Zr$_2$MgTe$_4$ [P$\bar{1}$, #2] by r2SCAN meta-GGA => calculated E$_{gap}$ 0.00 eV
TlPd$_2$Te [Pmma, #51], elements: metals by r2SCAN+rVV10 => energy cost of the most favourable interchange of two atoms of different species 0.11 eV
ScHf4N4 [I4/m] by r2SCAN meta-GGA => volumetric mass density 11.66 g/cc, ΔE vs. competing phases 77 meV/atom, cohesion energy 7.16 eV atom⁻¹, density of states at the Fermi energy 0.32 per eV per atom
IrMn$_3$Sc$_2$ [C2/m, #12], (201) facet by r2SCAN meta-GGA => surface energy per unit area 1.88 J m-2
AgCuIn2Te2Se2 [C2] by the study of doping limits (r2SCAN+rVV10, against HSE06's band edges) => upper limit of the Fermi level under n-type doping, measured down from the CBM 0.09 eV, E$_F$ − E$_V$ at the p-type doping limit -0.09 eV
Ag2GaAlTe4 [I-4], (102) surface by r2SCAN+rVV10 => surface energy per unit area 0.46 J m-2
Bi3SbTe6 [P21/m] by r2SCAN meta-GGA => magnetic moment 0.00 μ_B/atom
La2BiO5 [P21/c], (100) surface by r2SCAN meta-GGA => surface energy per unit area 0.39 J m-2
β-lithium phosphate [Pmn2$_1$, #31] by HSE06 hybrid DFT => calculated direct band gap 8.10 eV, volumetric mass density 2.50 g/cc, ΔE vs. competing phases -145 meV/atom [observed: density 2.46 g/cm³ (lithiophosphate, measured specific gravity); Li3PO4 (Pnma): optical gap 8.16 eV (single crystal, 293 K, optical absorption edge at K = 100 cm-1)]
hexagonal boron nitride, Cd dopant on a B site by the study of a defect in DD-RSH-CAM (with r2SCAN+rVV10's lattice and size correction) => donor level below the CBM (DD-RSH-CAM) 4.76 eV, E$_A$ − E$_{VBM}$ of the defect (DD-RSH-CAM) 3.14 eV, DD-RSH-CAM depth of the defect's deepest level from the nearer band edge 3.14 eV
IrFeZr [Imma, #74], (121) facet by r2SCAN meta-GGA => workfunction 4.16 eV
Sc7ZrB16 [P6/mmm], dilute Zr solute by r2SCAN meta-GGA => dopant solution energy -3.12 eV, dopant solution enthalpy ΔH$_{sol}$ at the solid solubility limit 0.08 eV, volume change per dopant atom 0.8 Å³
orthorhombic perovskite praseodymium indate by HSE06 hybrid DFT (remark: 4f levels left out) => calculated direct band gap 4.21 eV
Sn$_2$Pd$_3$P [Cmc2$_1$, #36] by r2SCAN meta-GGA => formation energy -0.47 eV atom⁻¹
Sr14Sn3As12 [R3] by r2SCAN+rVV10 => V/N 29.3 A^3/atom
HfCa$_2$O$_4$ [Pbam, #55], (111) facet by r2SCAN meta-GGA => surface energy per unit area 1.22 J m-2
InNi$_4$Zr [F$\bar{4}$3m, #216] by r2SCAN meta-GGA => volumetric mass density 9.07 g/cc, ΔE vs. competing phases -14 meV/atom, cohesion energy 4.81 eV atom⁻¹, density of states at the Fermi energy 0.79 per eV per atom
Zr$_2$N [Pn$\bar{3}$m, #224], no spin by r2SCAN meta-GGA => V/N 19.3 A^3/atom
lanthanum gallium garnet [Ia$\bar{3}$d, #230], Se interstitial by the study of a defect (r2SCAN, against HSE06's band edges) => defect formation enthalpy at mid-gap E$_F$ under the growth conditions most favourable to the defect 4.55 eV, interstitial E$_f$ at E$_F$ = E$_g$/2 (elemental chemical potential) 4.55 eV
Rh$_5$NbTi$_6$ [Immm, #71], compare: mixture by RPBE => RPBE equilibrium volume 15.57 A^3/atom, RPBE formation energy -0.669 eV atom⁻¹
Ni$_3$La$_2$Ge [P$\bar{6}$m2, #187] by r2SCAN meta-GGA => V/N 20.1 A^3/atom
Co$_5$Ti [Cmmm, #65] by r2SCAN meta-GGA => elongation of the Wulff shape 1, flatness of the equilibrium crystal habit 1.052, Wulff area fraction of the main facet family 37 %, weighted surface energy γ̄ (Wulff shape) 2.50 J m-2, E$_{form}$ (5 nm NP) 0.126 eV atom⁻¹, particle sphericity from the Wulff construction 0.96
Cu$_{16}$PbCa$_7$S$_{16}$ [P$\bar{3}$m1, #164] by r2SCANh => calculated E$_{gap}$ 2.33 eV
tetraindium tritelluride [Pnnm, #58] by r2SCAN meta-GGA => V/N 33.2 A^3/atom [observed: volume 31.62 Å³/atom (diffraction)]
Ca2SnO4 [Pbam] by r2SCAN+rVV10 => compression modulus 136 GPa [observed: bulk modulus 125 GPa (orthorhombic Pb2PtO4-type, 300 K, high-pressure synchrotron powder XRD)]
ordered AgIn$_{0.5}$Ga$_{0.5}$S$_2$ [I$\bar{4}$, #82], (110) facet by r2SCAN+rVV10 => surface energy per unit area 0.90 J m-2
Ti$_8$Al$_7$CuN$_{16}$ [P$\bar{1}$, #2] by DFT (PBEsol) => modulus of elasticity in shear 177 GPa, E-modulus 437 GPa
Be$_3$SrO$_4$ [P$\bar{6}$2c, #190] by r2SCAN+rVV10 => m*$_{DOS}$,e 0.51 m_e, DOS effective mass m$_d$* for holes 3.22 m_e, smallest splitting between the lowest and next conduction bands near the conduction band minimum 0.58 eV, m*$_e$ along the lightest axis 0.48 m_e, largest principal value of the conduction-band effective mass tensor 0.60 m_e, absolute CBM offset between spin channels 0.00 eV
Ag$_{32}$WSc$_{31}$ [Im$\bar{3}$m, #229] by r2SCAN meta-GGA => volumetric mass density 6.60 g/cc, ΔE vs. competing phases 42 meV/atom, cohesion energy 3.73 eV atom⁻¹, density of states at the Fermi energy 0.71 per eV per atom
GaCu$_2$Y$_3$ [Cmcm, #63] by r2SCAN+rVV10 => calculated E$_{gap}$ 0.00 eV
Zn$_2$CdSe$_3$ [Cc, #9], Na dopant on a Cd site by a hydrogen-like model (on r2SCAN+rVV10's band mass) (remark: a hydrogen-like estimate) => E$_A$ − E$_V$ 0.08 eV, deepest defect transition level, from the nearer of the VBM and CBM 0.08 eV
In$_2$Ru [Fddd, #70], (011) facet by r2SCAN meta-GGA => surface energy per unit area 1.03 J m-2